| Formula | Space group | System | measured | Theory | Result |
|---|---|---|---|---|---|
| AgAu3Ga4Sr2 | P-4m2, tetragonal | - | - | r2SCAN | volume 21.4 A^3/atom |
| Bi3La8SiTe4 | R-3m, rhombohedral | - | - | r2SCAN+rVV10 | calculated band gap 0.00 eV |
| As4Hf2Pd4Zr | Pm, monoclinic | - | - | r2SCAN | average Bader charge of Hf 1.76 e; average Bader charge of Zr 1.66 e; average Bader charge of Pd -0.47 e; average Bader charge of As -0.83 e |
| Mn2NbTi | Fm-3m, cubic | - | - | r2SCAN | ε_2 at 3 eV excluding the intraband (Drude) term 31; ε_2 at 5 eV excluding the intraband (Drude) term 16 |
| Au3Ca4Ge | Pmm2, orthorhombic | - | - | r2SCAN | unscreened Drude plasma frequency ħω_p 3.54 eV; lowest unscreened intraband plasma energy over electric-field directions 2.42 eV; first (lowest) plasmon energy 11.53 eV; negative of the ratio of the real to the imaginary part of the permittivity at 633 nm 0.28; percentage of solar radiation absorbed by an opaque slab 43 %; T_vis of a 10 nm film 42 % |
| Zr4As3P | R-3m | - | - | r2SCAN | average interband ε₂ between 800 and 2500 nm 28 |
| Al3BNb5 | P6_3/mcm, hexagonal | - | - | r2SCAN | shortest Nb–B bond length 2.31 Å; nearest-neighbour Nb–Nb distance 2.65 Å; shortest Nb–Al bond length 2.74 Å |
| Ba3YRh2O9 | P-3m1 | - | - | r2SCAN | Pugh ratio (K/G) 2.02; P-wave velocity V_P 6.11 km/s; transverse elastic wave velocity v_t 3.34 km/s; Debye velocity 3.72 km/s; Debye temperature 461 K; minimum lattice contribution to the thermal conductivity 1.2 W/m-K |
| AgGaSn | P4/nmm, tetragonal | - | - | r2SCAN | real part of the relative permittivity at 633 nm -28; absorptive part ε_2 of the complex permittivity for 633 nm light 23 |
| Cu2PtGa | F-43m | - | - | r2SCAN | real part of the relative permittivity at 633 nm -7.1; absorptive part ε_2 of the complex permittivity for 633 nm light 6.1 |
| AlO7RbSe2 | R-3m, rhombohedral | - | - | r2SCAN | average atomic basin volume of rubidium from Bader analysis 26.7 Å3; average atomic basin volume of aluminum from Bader analysis 3.3 Å3; average atomic basin volume of selenium from Bader analysis 11.1 Å3; average atomic basin volume of oxygen from Bader analysis 15.9 Å3 |
| Nb4Si3Ta | I4/mcm, tetragonal | - | - | r2SCAN | DOS at E_F with SOC 0.43 per eV per atom; atomization energy per atom with SOC 6.54 eV/atom |
| Cl2Hg2O2Sr | P2_1/c, monoclinic | - | - | r2SCAN | Pugh ratio (K/G) 2.40; P-wave velocity V_P 3.23 km/s; transverse elastic wave velocity v_t 1.67 km/s; Debye velocity 1.87 km/s; Debye temperature 203 K; minimum lattice contribution to the thermal conductivity 0.49 W/m-K |
| Sr3InO | P63/mmc | - | - | r2SCAN+rVV10 | maximum ρλ over the transport axes 52.5 ×10⁻¹⁶ Ω m²; degree of spin polarization of the current -57 % |
| CrMnTe3 | R-3, rhombohedral | - | - | r2SCAN+rVV10 | magnitude of C_Q(Cr) 1.36 MHz; highest ν_NQR(Cr) 0.679 MHz; principal component of the electric field gradient at the tellurium site -14.8 ×10²¹ V/m²; EFG asymmetry parameter η at the Te site 0.07 |
| KCr5Se8 | C2/m | - | - | r2SCAN | average atomic basin volume of potassium from Bader analysis 23.2 Å3; average atomic basin volume of chromium from Bader analysis 10.7 Å3; average atomic basin volume of selenium from Bader analysis 28.7 Å3 |
| AgAu7Sr2 | P-4m2, tetragonal | - | - | r2SCAN | unscreened Drude plasma frequency ħω_p 4.43 eV; lowest unscreened intraband plasma energy over electric-field directions 4.26 eV; first (lowest) plasmon energy 7.18 eV; negative of the ratio of the real to the imaginary part of the permittivity at 633 nm 0.50; percentage of solar radiation absorbed by an opaque slab 38 %; T_vis of a 10 nm film 44 % |
| Ag7SeS3 | Cm | - | - | r2SCAN | DOS at the Fermi level 0.35 per eV per atom |
| ordered Zr0.5Ti0.5O2 | P2/c, monoclinic | - | - | r2SCAN | C44 75.8 GPa; C55 83.1 GPa; C66 81.3 GPa; C15 18.9 GPa; C25 -33.4 GPa; C35 1.5 GPa |
| Cu3F12PdTl2 | C2, monoclinic | - | - | r2SCAN | volume 15.6 A^3/atom |
| LiCeGe2 | Pnma | - | - | r2SCAN | L* (CIELAB colour) 74; redness (a*) 0.00; b* -1; CIELAB chroma 1 |
| LaTi2Ir2 | I4/mmm | 193Ir Mössbauer spectrum | - | r2SCAN | Ir Mössbauer isomer shift with respect to iridium metal 2.83 mm/s |
| Co8Hf3Mg | P3m1, trigonal | - | - | r2SCAN | abs(m_spin) on Hf (SOC) 0.31 Bohr magnetons; spin contribution to the total magnetic moment with SOC 9.92 μB per formula unit |
| SnP2O6 (tin(II) metaphosphate) | P2_1/c, monoclinic | - | - | r2SCAN+rVV10 | principal component of the electric field gradient at the tin site -19.4 ×10²¹ V/m²; EFG asymmetry parameter η at the Sn site 0.08 |
| Au2CaS2 | I4_1/amd, tetragonal | - | - | r2SCAN | rigidity modulus 15.3 GPa; Young's modulus of elasticity 41.3 GPa; ν 0.35; density 7.41 g/cc; modulus of hydrostatic compression 42.7 GPa; universal anisotropic index 0.81 |
| Ba3BiN | P6_3/mmc, hexagonal | - | - | r2SCAN+rVV10 | shortest Ba–N bond length 2.68 Å; shortest Ba–Bi bond length 3.81 Å |
| Cs2PdPu3O12 | C2/m | - | - | r2SCAN | abs(m_spin) on Pd (SOC) 0.42 Bohr magnetons; spin contribution to the total magnetic moment with SOC 3.80 μB per formula unit |
| MgMnVF6 | P42nm | - | - | r2SCAN+U | net magnetization 0.21 T |
| CrGeHf | I4/mmm, tetragonal | - | - | r2SCAN | magnitude of C_Q(Cr) 5.40 MHz; highest ν_NQR(Cr) 2.72 MHz; principal component of the electric field gradient at the germanium site 2.36 ×10²¹ V/m²; EFG asymmetry parameter η at the Ge site 0.00; magnitude of C_Q(Ge) 11.2 MHz; highest ν_NQR(Ge) 1.86 MHz |
| CrSnF4 | C2/c | - | - | r2SCAN+U | CBM effective mass 0.89 m_0 |
| MnZr8 | I4/mmm, tetragonal | - | - | r2SCAN | average Bader charge of Zr 0.14 e; average Bader charge of Mn -0.91 e |
| YbP (ytterbium phosphide) | Fm-3m, cubic | - | bulk modulus 104 GPa (295 K, synchrotron powder X-ray diffraction under pressure) | r2SCAN | volume dependence of the magnetic moment, ∂ln m/∂ln V -0.22; modulus of hydrostatic compression 74.2 GPa |